We ran r2SCAN meta-GGA on Ca2IrPdP2 in Pmc21 and found that its principal EFG component Vzz at the Ir site is 28.5 ×10²¹ V/m², its EFG asymmetry parameter η at the Ir site is 0.65, its magnitude of the Ir quadrupole coupling constant is 562 MHz and its position of the highest-frequency peak in the iridium NQR spectrum is 300 MHz. We ran GW (G₀W₀@HSE06) on SnCdCu₂Se₃S in No. 8 and found that its calculated bandgap energy is 0.97 eV. When Ba₄AsS₂ in No. 63 is calculated with HSE06 hybrid DFT, the calculated smallest direct band-gap energy Eg,dir is 0.32 eV. When the 193Ir Mössbauer spectrum of IrNiNaO₄ in No. 74 is calculated with r2SCAN meta-GGA, the nuclear quadrupole splitting of Ir is -1.45 mm/s, the principal EFG component Vzz at the Ir site is -9.39 ×10²¹ V/m² and the EFG asymmetry parameter η at the Ir site is 0.04. When Cl(O) in Ti₆Li₂O₁₃ in No. 12 (4i site at (0.16, 0, 0.9), under the growth conditions most favorable for the defect) is calculated with r2SCAN with HSE06 band edges (remark: further charges may be stable), the midgap formation energy is 0.21 eV. We ran r2SCAN meta-GGA on the 193Ir Mössbauer spectrum of IrAuS₂ in No. 194 and found that its nuclear quadrupole splitting of Ir is 2.18 mm/s, its principal EFG component Vzz at the Ir site is 14.1 ×10²¹ V/m² and its EFG asymmetry parameter η at the Ir site is 0.00. We ran r2SCAN meta-GGA on IrSc₃Y₃Ge₂ in No. 38 and found that its principal EFG component Vzz at the Ir site is 7.15 ×10²¹ V/m², its EFG asymmetry parameter η at the Ir site is 0.35, its magnitude of the Ir quadrupole coupling constant is 141 MHz, its position of the highest-frequency peak in the iridium NQR spectrum is 72.0 MHz and its EFG asymmetry parameter η at the Ge site is 0.19. We ran G₀W₀@r2SCAN, plus r2SCAN's shift by spin-orbit coupling on chalcopyrite GaAgSe₂ in No. 122 (r2SCAN-optimized structure) and found that its calculated smallest direct band-gap energy Eg,dir is 1.63 eV. Experimentally, it has a band gap of 1.76 eV (powder, room-temperature reflectance). We ran r2SCAN meta-GGA on RuPdF₆ in No. 148 and found that its root-mean-square displacement of Pd along one axis at 0 K is 0.038 Å, its root-mean-square displacement of Ru along one axis at 0 K is 0.035 Å and its root-mean-square displacement of F along one axis at 0 K is 0.064 Å. We ran r2SCAN meta-GGA on the 193Ir Mössbauer spectrum of Ir₂NiV in No. 166 and found that its nuclear quadrupole splitting of Ir is 0.72 mm/s, its principal EFG component Vzz at the Ir site is 4.60 ×10²¹ V/m² and its EFG asymmetry parameter η at the Ir site is 0.37. We ran r2SCAN meta-GGA on the 197Au Mössbauer spectrum of AuRuTa in No. 107 and found that its nuclear quadrupole splitting of Au is -2.22 mm/s, its principal EFG component Vzz at the Au site is -20.9 ×10²¹ V/m² and its EFG asymmetry parameter η at the Au site is 0.00. We ran r2SCAN + SOC on Cr6AlSn in R-3 and found that its Cr orbital magnetic moment (spin quantization axis along c) is -0.010 Bohr magnetons and its orbital moment per Cr atom (M ∥ a) is -0.011 Bohr magnetons. We ran r2SCAN + SOC on Al₃FeTa₂ in No. 194 and found that its orbital moment per Ta atom (M ∥ a) is -0.013 Bohr magnetons. We ran r2SCAN meta-GGA on Sn₂Al₃AuSc₃ in No. 189 and found that its principal EFG component Vzz at the Au site is -8.54 ×10²¹ V/m² and its EFG asymmetry parameter η at the Au site is 0.00. We ran r2SCAN+rVV10 on P4/mmm Ba2Nb5O9(001) on P-43m Cu3NbSe4(100) and found that its interfacial dipole is -1.93 eV. We ran r2SCAN meta-GGA on Ir₂TaTiLa in No. 119 and found that its principal EFG component Vzz at the Ir site is -23.8 ×10²¹ V/m², its EFG asymmetry parameter η at the Ir site is 0.27, its magnitude of the Ir quadrupole coupling constant is 469 MHz and its position of the highest-frequency peak in the iridium NQR spectrum is 237 MHz. When O on Te's site in Ba2OTe in P4/nmm (in the growth that favours it most) is calculated with r2SCAN+rVV10 with HSE06 band edges, the midgap formation energy is 1.82 eV. We ran r2SCAN+rVV10 on NbAs (001) on LiZnP (110) (remark: this method failed a lab check: work of separation) and found that its interfacial work of separation is 0.67 J m⁻². We ran r2SCAN+rVV10 and r2SCAN on Zn₂CdMgSe₄ in No. 121 and found that its polaron-renormalised hole mass is 0.92 m_e. We ran r2SCAN+U on GeVO₄ in No. 82 (evaluated at temperature T = 600 K) and found that its wavenumber below which modes carry 50% of the heat in a polycrystal with 100 nm grains is 71 cm⁻¹ and its wavenumber below which modes carry 90% of the heat in a polycrystal with 100 nm grains is 236 cm⁻¹. We ran r2SCAN + SOC on C14 Laves phase Ru₂Lu and found that its Lu orbital magnetic moment (spin quantization axis along c) is -0.003 Bohr magnetons and its orbital moment per Lu atom (M ∥ a) is -0.001 Bohr magnetons. We ran r2SCAN+rVV10 with HSE06 band edges on a Bi₂Te₃/In2Se3-oct van der Waals heterostructure and found that its CBO (Bi₂Te₃ relative to In₂Se₃-oct) is 0.123 eV. When Mg(In) in VInO₄-V (in the growth regime where the defect forms most readily) is calculated with r2SCAN with HSE06 band edges, the midgap formation energy is 1.18 eV. We ran r2SCAN + SOC on MnAgF₄ in No. 109 and found that its Mn orbital magnetic moment (spin quantization axis along c) is -0.005 Bohr magnetons and its orbital moment per Mn atom (M ∥ a) is -0.015 Bohr magnetons.